Computed values

Crystal & Symmetry & Case & Functional & Remark & Result & expt. \\
\hline
monoclinic GaAlB$_{2}$As$_{3}$P & Pm & - & PET-OMat-S (machine-learned potential) & - & Voigt–Reuss–Hill shear modulus 59.83 GPa; Young's modulus E in the Hill approximation 146.7 GPa; frequency of the highest optical mode at Γ in the computed cell 665.6 cm^-1; formation energy referenced to the Pm phases of GaAlB$_{2}$P$_{4}$ and GaAlB$_{2}$As$_{4}$ -31.09 meV per atom; isotropic Poisson ratio (VRH) 0.226; Vickers hardness (empirical model) 9.034 GPa & - \\
trigonal Mg$_{3}$Cd$_{3}$Se$_{5}$Te & P3m1 & ε_[0001] = -2.4%, uniaxial & DFT (LDA) & - & calculated lowest direct band-gap energy E$_{dir}$ 0.450 eV & - \\
monoclinic TaAl & P2$_{1}$/m & - & DFT-r2SCAN & - & mean atomic volume 16.6 A^3/atom & - \\
ZnZr2Sn & I4/mmm & on the lattice of MgZr2Sn & DFT-PBEsol & - & phonon-limited basal-plane resistivity at 300 K 17.16 micro-ohm cm; ρ$_{c}$ (phonon-limited, 300 K) 59.09 micro-ohm cm; electron-phonon coupling constant λ 0.406; average distance an electron travels between collisions at 300 K 7.164 nm & - \\
tetragonal LaCoNiP$_{2}$ & I$\bar{4}$m2 & - & HSE12 & doubtful: it relaxed to a cell whose proportions differ from the given one's by over 8% & net magnetization 0.45 μ_B/atom & - \\
monoclinic Li$_{2}$ScYSe$_{4}$ & P2/m & - & PET-MAD-S 1.6 (machine-learned potential) & - & min. optical phonon freq. at Γ (imag. as negative) 69.75 cm^-1 & - \\
orthorhombic AlTaPt$_{2}$ & Pmm2 & - & HISS+SOC & - & calculated energy gap 0.00 eV & - \\
trigonal MgLaCo$_{2}$P$_{2}$ & P$\bar{3}$m1 & - & DFT (LDA) & - & mean atomic volume 15.0 A^3/atom & - \\
trigonal Cd$_{2}$HgZnTe$_{4}$ & P3m1 & - & DFT-HSE06 & - & calculated lowest direct band-gap energy E$_{dir}$ 0.982 eV & - \\
YLu5Ru4In2 & I4/mmm & - & DFT-PBEsol & - & mean density of states in a window of roughly ±0.4 eV centred on E$_{F}$ 0.499 states/eV per atom; Voigt–Reuss–Hill shear modulus 50.72 GPa; Young's modulus E in the Hill approximation 130.4 GPa; frequency of the highest optical mode at Γ in the computed cell 198.8 cm^-1; formation energy referenced to the P4/mmm phases of Y$_{3}$Ru$_{2}$In and Lu$_{3}$Ru$_{2}$In 7.623 meV per atom; isotropic Poisson ratio (VRH) 0.286 & - \\
rhombohedral RuCo$_{2}$Ni$_{2}$ & R$\bar{3}$m & - & MACE-MPA-0 (machine-learned potential) & - & bulk modulus B 219 GPa & - \\
hexagonal diamond (C) & - & - & DFT-r2SCAN & - & Voigt–Reuss–Hill shear modulus 554.0 GPa; Young's modulus E in the Hill approximation 1179 GPa; C11 1244 GPa; C12 94.68 GPa; C13 7.35 GPa; C33 1352 GPa & C (cubic, Fd-3m): shear modulus 532.23 GPa (298 K); C (diamond, Fd-3m): Young's modulus 1100 GPa \\
orthorhombic Mg$_{3}$TaN$_{3}$ & Cmcm & biaxial ε$_{∥}$ = +1%, (100) plane & DFT-PBEsol & doubtful: the gap is so narrow that the bands may be crossed or inverted & calculated lowest direct band-gap energy E$_{dir}$ 0.030 eV & - \\
monoclinic Y$_{4}$Hf$_{3}$ZrSb$_{4}$ & C2/m & - & PET-OMat-S (machine-learned potential) & - & min. optical phonon freq. at Γ (imag. as negative) 46.16 cm^-1 & - \\
TiCuAg & I4mm & - & DFT-PBEsol & without LO-TO splitting & highest optical phonon frequency at Γ 257 cm^-1 & - \\
tetragonal Pt$_{5}$Cu & P4/mmm & constrained to the Au$_{5}$Cu lattice & r2SCAN+SOC & - & mean density of states in a window of roughly ±0.2 eV centred on E$_{F}$ 1.417 states/eV per atom & - \\
Pt2Mo-type VNi2 & Immm & +0.8% biaxial strain in the (010) plane & DFT-r2SCAN & - & mean atomic volume 11.2 A^3/atom & unstrained VNi2 (Immm): volume 11.57 Å³/atom (diffraction) \\
cubic BaRuIn$_{3}$ & Pm$\bar{3}$m & - & SOGGA & - & mean atomic volume 26.9 A^3/atom & - \\
rhombohedral Ga$_{4}$Al$_{3}$P$_{3}$Sb$_{4}$ & R3m & - & SevenNet-l3i5 (machine-learned potential) & - & C44 24.66 GPa; isotropic Poisson ratio (VRH) 0.292; Vickers hardness (empirical model) 3.939 GPa; longitudinal wave speed c$_{L}$ in a polycrystal 4.520 km s⁻¹; transverse acoustic velocity v$_{T}$ in polycrystalline form 2.451 km s⁻¹; Debye temperature Θ$_{D}$ from the average sound velocity 276.0 K & - \\
tetragonal AgCuGa$_{2}$Se$_{4}$ & I$\bar{4}$ & at 6 GPa & DFT-HSE06 & - & calculated energy gap 1.61 eV & - \\
rhombohedral ordered Cd$_{0.8}$Zn$_{0.2}$Se & R$\bar{3}$m & - & DFT-r2SCAN & - & formation energy per atom -0.62 eV atom⁻¹ & - \\
triclinic Na$_{2}$InSbIBr$_{5}$ & P1 & - & DFT-HSE06 & - & calculated lowest direct band-gap energy E$_{dir}$ 2.367 eV & - \\
trigonal SnSiSSe$_{3}$ & P3m1 & - & optB88-vdW & - & formation energy per atom -0.29 eV atom⁻¹ & - \\
monoclinic Rb$_{4}$NbO$_{4}$ & C2/m & - & DFT-r2SCAN & without LO-TO splitting & highest optical phonon frequency at Γ 709 cm^-1 & - \\
Sr2In2O5 & P4/mmm & - & DFT-HSE06 & without LO-TO splitting & highest optical phonon frequency at Γ 735 cm^-1 & - \\
L12 Ni$_{3}$Mn & - & constrained to the Ni$_{3}$Pd lattice & DFT-r2SCAN & without LO-TO splitting & highest optical phonon frequency at Γ 269 cm^-1 & - \\
tetragonal WPd$_{3}$ & I4/mmm & - & PET-OMAD-S (machine-learned potential) & - & mean atomic volume 14.5 A^3/atom & - \\
Mg4PtCu & I422 & - & r2SCAN+SOC & - & formation energy per atom -0.42 eV atom⁻¹ & - \\
cubic ZnTa$_{2}$N$_{4}$ & Fd$\bar{3}$m & - & MACE-MPA-0 (machine-learned potential) & - & longitudinal wave speed c$_{L}$ in a polycrystal 5.698 km s⁻¹; transverse acoustic velocity v$_{T}$ in polycrystalline form 3.141 km s⁻¹; Debye temperature Θ$_{D}$ from the average sound velocity 455.0 K & - \\
K4Na2Li2TeSe3 & Fmm2 & - & PET-OMat-S (machine-learned potential) & - & bulk modulus B 20 GPa & - \\
orthorhombic BaO$_{4}$Br$_{2}$ & Ccce & - & SOGGA & - & calculated energy gap 1.56 eV & - \\
tetragonal SrMg$_{2}$H$_{6}$ & P4/mmm & at 16 GPa & DFT-r2SCAN & - & ΔV/V -21.30 % & - \\